First-principles data

Within r2SCAN meta-GGA, Fe<sub>7</sub>Pt<sub>3</sub>PdNi<sub>3</sub> (P4mm) (lattice fixed to that of Fe<sub>7</sub>Co<sub>3</sub>PdNi<sub>3</sub>) (remark: doubtful: it relaxed to a cell whose proportions differ from the given one's by over 8%) is found to have a magnetic moment of 1.8 μB per atom.
Within rVV10, Sr<sub>2</sub>TeI<sub>2</sub> (R-3m) (remark: without LO-TO splitting) is found to have an ω<sub>max</sub>(Γ) of 150 1/cm.
Within r2SCAN meta-GGA, TaRh2 (Cmmm) (+1.5% biaxial strain in the (100) plane) is found to have a lattice parameter a of 3.853 Å, a b of 12.19 Å, a lattice constant c of 3.871 Å, a ρ<sub>calc</sub> of 14.13 g/cm3, a mean nearest-neighbor separation of 2.704 Å and a shortest Rh nearest-neighbour distance of 2.687 Å.
Within MACE-MPA-0 (machine-learned potential), CrGa (Pm-3m) (uniaxially strained by -1.6% along [111]) is found to have a volume of 14 Å^3/atom. Experimentally, unstrained CrGa (R-3m) has a volume of 13.78 Å³/atom (diffraction).
Within HSE06 hybrid DFT, Pb2ZnSTe2 (I4/mmm) (at 4.5 GPa) (remark: doubtful) is found to have a computed E<sub>g</sub> of 0.3 eV.
Sc<sub>3</sub>Zr<sub>3</sub>VBi<sub>2</sub> (P-62m) was studied in PET-OMat-S (machine-learned potential), where its elastic modulus C<sub>44</sub> equals 53.56 GPa, its polycrystalline Poisson's ratio ν (Hill average) equals 0.273, its polycrystalline longitudinal sound velocity equals 4.289 km s⁻¹, its transverse sound velocity v<sub>t</sub> of the polycrystalline aggregate equals 2.395 km s⁻¹ and its elastic-constant Debye temperature T<sub>D</sub> equals 279.4 K.
Within SevenNet-l3i5 (machine-learned potential), Nb<sub>2</sub>WCo<sub>5</sub>Ni<sub>4</sub> (Pmm2) (remark: without LO-TO splitting) is found to have an ω<sub>max</sub>(Γ) of 267 1/cm.
Within MACE-MPA-0 (machine-learned potential), Mn4CoNi15 (P4/mmm) is found to have a G<sub>VRH</sub> of 100.7 GPa, a Young's modulus (Voigt–Reuss–Hill average) of 257.5 GPa, an elastic modulus C<sub>11</sub> of 287.8 GPa, an elastic modulus C<sub>12</sub> of 148.4 GPa, an elastic modulus C<sub>13</sub> of 147.2 GPa and an elastic modulus C<sub>33</sub> of 288.1 GPa.
C11H13ClN2O (P-1) (+1.5% uniaxial strain along [100]) was studied in HSE06+D3, where its computed E<sub>g</sub> equals 4.2 eV.
Within DFT (PBEsol), NaTiSe4 (P21/c) (+3% biaxial strain in the (010) plane) is found to have a volume of 24 Å^3/atom. As measured, unstrained NaTiSe4 (P21/c) has a volume of 23.86 Å³/atom (diffraction).
Within rev-vdW-DF2, Sc<sub>2</sub>SeTe<sub>2</sub> (R3m) (ε<sub>biax</sub> = -2.4% in the (0001) plane) is found to have a strain energy of 9.745 meV/atom and a ⟨σ<sub>∥</sub>⟩ (tension positive) of -2.167 GPa.
Within HSEsol, InGaS<sub>3</sub> (P6<sub>3</sub>/mmc) is found to have a computed min. direct gap of 0.796 eV. Experimentally, InGaS3 (P61) has a band gap of 2.73 eV (imaging spectroscopic ellipsometry).
BiNSe<sub>2</sub>F<sub>6</sub> (Cmmm) was studied in DFT-LDA (remark: doubtful: it relaxed to a cell whose proportions differ from the given one's by over 8%), where its volume equals 16 Å^3/atom.
YTaGe (P4/nmm) was studied in DFT (PBEsol), where its volume equals 21 Å^3/atom.
Within HSE06 hybrid DFT, Ba<sub>3</sub>MgTa<sub>2</sub>Se<sub>9</sub> (P-3m1) is found to have a heat of formation of -1.4 eV atom⁻¹.
MgAgAlSe<sub>3</sub> (Cm) was studied in GW (G₀W₀@HSE06), where its computed E<sub>g</sub> equals 2.4 eV.
In<sub>3</sub>GaAs<sub>2</sub>Sb<sub>2</sub> (Pmm2) (uniaxially strained by -1% along [010]) was studied in DFT (PBEsol), where its strain energy equals 0.600 meV/atom and its longitudinal stress in uniaxial tension (+) or compression (−) equals -0.558 GPa.
Within HSE06+D3, C<sub>10</sub>H<sub>8</sub>Br<sub>2</sub>F<sub>2</sub>Sb<sub>2</sub>Pt (P-1) (ε<sub>biax</sub> = -1% in the (100) plane) is found to have a computed E<sub>g</sub> of 0.9 eV.
SiSe<sub>2</sub> (C222<sub>1</sub>) was studied in HISS, where its electron effective mass equals 0.92 m_0.
Within DFT (PBEsol), Ni<sub>6</sub>Cu<sub>2</sub>Sn<sub>4</sub>BiSb (P1) (lattice fixed to that of Ni<sub>6</sub>Au<sub>2</sub>Sn<sub>4</sub>BiSb) is found to have a computed E<sub>g</sub> of 0.0 eV.
WN (P6<sub>3</sub>mc) was studied in HSE03 (remark: doubtful: it includes the strain energy of another functional's geometry), where its structural energy difference relative to the Pnma form equals 200.3 meV/atom.
GaAl<sub>2</sub>As<sub>3</sub> (P3m1) (+3.6% biaxial (0001) strain at constant perpendicular cell length) was studied in HSE06 hybrid DFT (remark: doubtful: two programs disagree under PBEsol), where its strain energy equals 31.08 meV/atom.
LaO<sub>2</sub> (I4<sub>1</sub>/amd) was studied in DFT (PBEsol) (remark: doubtful: a missing or small moment may come from starting with too little spin, or none), where its average DOS within approximately ±0.2 eV of the Fermi level equals 1.421 states/eV per atom and its structural energy difference relative to the C2/m form equals 499.3 meV/atom.
Within SevenNet-l3i5 (machine-learned potential), Ce<sub>6</sub>IrO<sub>12</sub> (R-3) is found to have an elastic modulus C<sub>44</sub> of 56.51 GPa, a polycrystalline Poisson's ratio ν (Hill average) of 0.336, a polycrystalline longitudinal sound velocity of 5.468 km s⁻¹, a transverse sound velocity v<sub>t</sub> of the polycrystalline aggregate of 2.719 km s⁻¹ and an elastic-constant Debye temperature T<sub>D</sub> of 370.1 K.